{"compound": "MnBaF₄", "space_group": "Cmc2₁", "method": "BLYP", "remark": "in its own antiferromagnetic order", "net magnetic moment [μB/atom]": 0.00}
{"compound": "Heusler SnTiNi₂", "method": "revPBE+D3", "volume [Å³/atom]": 13.6, "experimental value": "volume 14.11 Å³/atom (diffraction)"}